First-principles data

* NTi in R3m: optB88-vdW V/N 10 Å³/atom; vs expt.: NTi (Fm-3m): volume = 9.51 Å³/atom (diffraction)
* Ag2Al2SSe3 in C2, +2.4% axial strain in the [100] direction: r2SCAN+rVV10 V/N 23 Å³/atom
* SSe3Zn4 in Cm: DFT-r2SCAN V/N 22 Å³/atom
* C4Hf3Ta in Pmmm: DFT (LDA) V/N 12 Å³/atom
* InTe in R3m, (0001) in-plane biaxial strain of -4.5%: rev-vdW-DF2 V/N 34 Å³/atom; vs expt.: unstrained InTe (Fm-3m): volume = 29.22 Å³/atom (diffraction)
* Ag2I4Zn in I-4: SevenNet-0 (machine-learned potential) V/N 38 Å³/atom
* Sn7Ge3PbSi in P3m1, at 3 GPa: r2SCAN+SOC V/N 29 Å³/atom
* CaGePtSi2 in I4mm: DFT-PBEsol V/N 18 Å³/atom
* Al2GaIn2N5 in I-4m2: DFT-PBEsol V/N 12 Å³/atom
* AgSn2 in C2/m: DFT (LDA) V/N 23 Å³/atom
* Al2C2Ca in P-3m1: DFT (LDA) V/N 13 Å³/atom
* CuGaN2Ti4 in P-6m2: DFT-PBEsol V/N 12 Å³/atom
* Mg2SrS3 in P-3m1: DFT (LDA) V/N 20 Å³/atom
* Ge2PdPt7 in Cm: DFT-PBEsol V/N 16 Å³/atom
* FeSi in Pm-3m, under 9 GPa pressure: DFT (LDA) V/N 10 Å³/atom
* Ga2SSe2 in Cm: r2SCAN+rVV10 V/N 22 Å³/atom